{"compound": "Ca₈MnSi₂O₁₄", "space_group": "C2, #5", "method": "PBE+U", "mean atomic volume [Å^3/atom]": 12.8}
{"compound": "tin silicide SnSi₃", "space_group": "Pmn2₁, #31", "system": "+5.4% [010]/[100] shear strain", "method": "HSE06 hybrid DFT", "calculated minimum direct band gap [eV]": 0.740}
{"compound": "Au₃Cl₂Br", "space_group": "Immm, #71", "method": "PET-OMat-S (machine-learned potential)", "ΔEf [eV per atom]": 0.04}
{"compound": "magnesium mercury zinc selenide Mg₃Hg₃Zn₂Se₈", "space_group": "Cmm2, #35", "method": "r2SCAN meta-GGA", "VRH shear modulus G [GPa]": 18.10, "polycrystalline Young's modulus (Hill) [GPa]": 48.76, "isotropic Poisson ratio (VRH)": 0.347, "longitudinal acoustic velocity (polycrystalline average) [km s⁻¹]": 3.705, "transverse sound velocity vt of the polycrystalline aggregate [km s⁻¹]": 1.793}
{"compound": "strontium calcium titanium oxide SrCaTi₂O₆", "space_group": "Fm3̄m, #225", "method": "HSE06 hybrid DFT", "calculated minimum direct band gap [eV]": 3.374}
{"compound": "fluorite TiO2", "space_group": "Fm-3m", "method": "Buckingham (force field)", "VRH shear modulus G [GPa]": 121.6, "polycrystalline Young's modulus (Hill) [GPa]": 317.1, "energy per atom referenced to the C2/m structure [meV atom⁻¹]": 39.36, "isotropic Poisson ratio (VRH)": 0.304, "lab value": "TiO2 (phase not stated): shear modulus 112 GPa; TiO2 (rutile, P42/mnm): Young's modulus 293 GPa (isotropic average), Poisson's ratio 0.28"}
{"compound": "sodium nickel titanium oxide Na₂NiTiO₄", "space_group": "P2/m, #10", "system": "(100)-plane biaxial strain: -0.75%", "method": "DFT (PBE)", "net spin moment [Bohr magnetons per atom]": 0.25}
{"compound": "niobium titanium molybdenum nitride NbTi₂MoN₄", "space_group": "P4/mmm, #123", "system": "at p = 6 GPa", "method": "DFT (PBEsol)", "near-Fermi-level density of states (DOS, window half-width ≈ 0.2 eV) [states/eV per atom]": 0.519}
{"compound": "strontium ruthenium iron oxide Sr₂RuFeO₆", "space_group": "I4/mmm, #139", "method": "r2SCAN meta-GGA", "net spin moment [Bohr magnetons per atom]": 0.00}
{"compound": "tantalum molybdenum telluride TaMoTe₄", "space_group": "P6̄m2, #187", "method": "rev-vdW-DF2", "near-Fermi-level density of states (DOS, window half-width ≈ 0.2 eV) [states/eV per atom]": 0.546}
{"compound": "Zr2CoCuSn2", "space_group": "P3m1", "method": "DFT (PBEsol)", "remark": "doubtful", "near-Fermi-level density of states (DOS, window half-width ≈ 0.2 eV) [states/eV per atom]": 0.153}
{"compound": "iron aluminum boride Fe₂AlB₂", "space_group": "Cmmm, #65", "method": "AM05", "near-Fermi-level density of states (DOS, window half-width ≈ 0.2 eV) [states/eV per atom]": 0.524, "spin polarisation of the electronic states near the Fermi level [%]": -12.48, "maximum local spin moment [μB]": 1.228, "lab value": "ordered moment 1.19 μB (powder, for Fe, 2 K, saturation magnetization per Fe atom)"}
{"compound": "Cd₂SeTe", "space_group": "P3m1, #156", "method": "GW (G₀W₀@PBE)", "calculated electronic band gap [eV]": 0.89}
{"compound": "niobium titanium sulfide NbTiS₄", "space_group": "Pmn2₁, #31", "method": "r2SCAN meta-GGA", "remark": "doubtful: the cells may differ in a second way, such as a distortion that only some of them made, so their differences needn't come from the stated change", "b-axis lattice constant [Å]": 11.19, "lattice constant c [Å]": 6.155}
{"compound": "double perovskite Ba₂YTaO₆", "space_group": "Fm3̄m, #225", "system": "-1% strain applied along the [110] axis", "method": "DFT (PBE)", "ΔE vs. the undeformed cell [meV atom⁻¹]": 0.968, "σ_uniaxial (tensile > 0) [GPa]": -1.883}
{"compound": "tantalum niobium oxide Ta₃NbO₁₀", "space_group": "P4mm, #99", "method": "TPSS", "remark": "doubtful: it includes the strain energy of another functional's geometry", "ΔEf [eV per atom]": -2.60}
{"compound": "iron chromium oxide FeCrO₄", "system": "2D sheet, uniaxially strained in-plane by -1.5%, normal to a shortest lattice vector", "method": "DFT (PBE)", "work function [eV]": 7.03}
{"compound": "LiAlCl₂Br₂", "space_group": "Cm, #8", "method": "PBEsol+D3(BJ)", "remark": "doubtful: it includes the strain energy of another functional's geometry", "ΔEf [eV per atom]": -1.64}
{"compound": "Ga₃PAs₂", "space_group": "Imm2, #44", "system": "lattice parameters set to In₃PAs₂ values", "method": "r2SCAN meta-GGA", "calculated electronic band gap [eV]": 0.00}
{"compound": "ZrN", "space_group": "P63/mmc", "method": "r2SCAN meta-GGA", "bulk modulus [GPa]": 259, "lab value": "ZrN (Fm-3m): bulk modulus 248 GPa"}
{"compound": "nickel silicide NiSi", "space_group": "Pmmn, #59", "system": "uniaxially strained by +2.4% along [010], zero transverse strain", "method": "PET-OMat-S (machine-learned potential)", "remark": "without LO-TO splitting", "highest Γ-point phonon frequency [cm-1]": 413, "lab value": "NiSi (Pnma): highest zone-centre phonon 398 cm⁻¹ (film, Raman scattering at room temperature)"}
{"compound": "PbZrO3", "space_group": "Amm2", "system": "+1% biaxial strain in the (010) plane", "method": "DFT (PBEsol)", "calculated electronic band gap [eV]": 2.61}
{"compound": "SbBP₂", "space_group": "P3m1, #156", "system": "at p = 1.5 GPa", "method": "rev-vdW-DF2", "a [Å]": 3.348, "lattice constant c [Å]": 23.47, "theoretical density [g/cm3]": 4.253, "mean distance to the closest neighbouring atom [Å]": 2.205, "shortest P nearest-neighbour distance [Å]": 1.933, "longest P bond length in the first coordination shell [Å]": 2.563}
{"compound": "tantalum oxide Ta₂O₅", "space_group": "Pmmn, #59", "system": "at p = 10 GPa", "method": "HSE06@PBE", "calculated electronic band gap [eV]": 4.06, "lab value": "Ta2O5 (phase not stated) at ambient pressure: band gap 4.0 eV"}